First-principles data

Within r2SCAN, CaPd3O4 (space group Pm-3n) is found to have a bulk modulus B0 of 184 GPa.
MAX-phase Ti2AlN was studied in r2SCAN, where its bulk modulus B0 equals 168 GPa. Experiment gives Ti2AlN (P63/mmc) a bulk modulus of 169 GPa (powder, synchrotron X-ray diffraction in a diamond anvil cell to about 50 GPa).
CsRb2Ag2GaS4 (space group P21/c) was studied in r2SCAN+rVV10, where its bulk modulus B0 equals 21 GPa.
Within r2SCAN, LaSbSiO6 (space group P-6c2) is found to have a bulk modulus B0 of 165 GPa.
Cs4MgBi2 (space group R-3m) was studied in r2SCAN, where its bulk modulus B0 equals 9 GPa.
Within r2SCAN, HgBe3Br8 (space group Cc) is found to have a bulk modulus B0 of 1 GPa.
Within r2SCAN, ilmenite-type zinc metasilicate (space group R-3) is found to have a bulk modulus B0 of 215 GPa. As measured, it has a bulk modulus of 216 GPa (ilmenite, static compression XRD).
Ti3Mn2NiSb3 (space group Imm2) was studied in r2SCAN, where its bulk modulus B0 equals 92 GPa.
Within r2SCAN, BaFe2As2 (space group I4/mmm) is found to have a bulk modulus B0 of 60 GPa. In experiments on BaFe2As2 (I4/mmm), the bulk modulus is 65.7 GPa (tetragonal ThCr2Si2-type, 300 K, high-pressure synchrotron powder XRD).
Sc4CN3 (space group Pm-3m) was studied in r2SCAN, where its bulk modulus B0 equals 198 GPa.
Within r2SCAN, IrTeSe (space group Pnma) is found to have a bulk modulus B0 of 99 GPa.
LiMo3N4 (space group Pbcm) was studied in r2SCAN, where its bulk modulus B0 equals 280 GPa.
Sn7As6Te (space group R-3) was studied in r2SCAN, where its bulk modulus B0 equals 67 GPa.
Cs7Tl6In5 (space group R3c) was studied in r2SCAN+rVV10, where its bulk modulus B0 equals 11 GPa.
RuAlB (space group Cmcm) was studied in r2SCAN, where its bulk modulus B0 equals 224 GPa.
Within r2SCAN, Lu3HfPt4Sn4 (space group P-62m) is found to have a bulk modulus B0 of 130 GPa.
Pd4Pt16As5Se11 (space group P1) was studied in r2SCAN, where its bulk modulus B0 equals 142 GPa.
Hf3BeB5 (space group P-62m) was studied in PBEsol, where its bulk modulus B0 equals 236 GPa.
wurtzite lithium fluoride was studied in r2SCAN, where its bulk modulus B0 equals 58 GPa. Experiment gives LiF (rock salt, Fm-3m) a bulk modulus of 69.58 GPa (295 K, adiabatic, Hill average from single-crystal constants, ultrasonic pulse).
Within r2SCAN+rVV10, InSnBi (space group R3m) is found to have a bulk modulus B0 of 51 GPa.
La3Ag3Bi4 (space group I-43d) was studied in r2SCAN+rVV10, where its bulk modulus B0 equals 66 GPa.
Within r2SCAN, V2Mo (space group P-3m1) is found to have a bulk modulus B0 of 219 GPa.
Th4OsCSb2 (space group P-3m1) was studied in r2SCAN, where its bulk modulus B0 equals 100 GPa.
Within r2SCAN, ZnBe26O27 (space group F-43m) is found to have a bulk modulus B0 of 221 GPa.
WOF3 (space group P212121) was studied in r2SCAN+U, where its bulk modulus B0 equals 37 GPa.
rock-salt americium monoxide was studied in r2SCAN, where its bulk modulus B0 equals 117 GPa.
Within r2SCAN, Mg49Ge17Bi6Sb4 (space group F-43m) is found to have a bulk modulus B0 of 48 GPa.
Ge4Si5O18 (space group C2/c) was studied in r2SCAN, where its bulk modulus B0 equals 28 GPa.
LiCdInP2 (space group P-4m2) was studied in r2SCAN, where its bulk modulus B0 equals 62 GPa.
SnBi3Sb6 (space group R-3m) was studied in r2SCAN+rVV10, where its bulk modulus B0 equals 37 GPa.
YB2C2 (space group P4/mbm) was studied in r2SCAN, where its bulk modulus B0 equals 185 GPa. Experiment gives it a bulk modulus of 116 GPa (polycrystal).
Within PBEsol, ZnGa5P6 (space group Cm) is found to have a bulk modulus B0 of 83 GPa.